Compound & Symmetry & System & measured & Theory & Remark & Mean atomic volume [Å^3/atom] \\
\hline
Hf$_{3}$N$_{2}$ (hafnium nitride) & R$\bar{3}$c & - & - & PBEsol & - & 13.5 \\
strontium indium oxide (SrIn$_{2}$O$_{4}$) & I4/mmm & - & SrIn2O4 (Pnma): volume = 13.10 Å³/atom (diffraction) & rev-vdW-DF2 & - & 14.0 \\
rhombohedral lanthanum gallium oxide & - & - & volume = 11.91 Å³/atom (diffraction) & PBEsol & - & 11.7 \\
BaYMn$_{4}$P$_{4}$ (barium yttrium manganese phosphide) & P4/mmm & - & - & HSE06 & doubtful & 19.8 \\
Cu$_{2}$CdGeSe$_{2}$Te$_{2}$ & P1 & - & - & PBEsol & - & 25.2 \\
Hf-Au-Cu-Zn compound Hf$_{3}$AuCu$_{2}$Zn$_{3}$ & P$\bar{6}$2m & - & - & PBEsol & - & 16.1 \\
Pt$_{5}$CuP (platinum copper phosphide) & P4/mmm & -2.4% uniaxial strain along [100] & - & PBEsol & - & 14.5 \\
Pd-Ni-In compound PdNiIn$_{2}$ & P3m1 & - & - & rSCAN & - & 18.3 \\
C14 TaCo$_{2}$ & P6$_{3}$/mmc & +1.5% uniaxial strain along [11-20] & unstrained TaCo2 (Fd-3m): volume = 12.59 Å³/atom (diffraction) & SevenNet-l3i5 (machine-learned potential) & - & 12.7 \\
2H delafossite copper(I) aluminate & - & +0.5% biaxial strain in the (10-10) plane & unstrained CuAlO2 (P63/mmc): volume = 9.99 Å³/atom (diffraction) & r2SCAN & - & 10.0 \\
Ta-Mo-W-Al compound TaMo$_{2}$W$_{3}$Al$_{2}$ & C2 & - & - & PBEsol & - & 15.4 \\
ZrRuSi (zirconium ruthenium silicide) & P$\bar{6}$2m & +4.5% uniaxial strain along [11-20] & unstrained ZrRuSi (P-62m): volume = 15.78 Å³/atom (diffraction) & MACE-MPA-0 (machine-learned potential) & - & 16.4 \\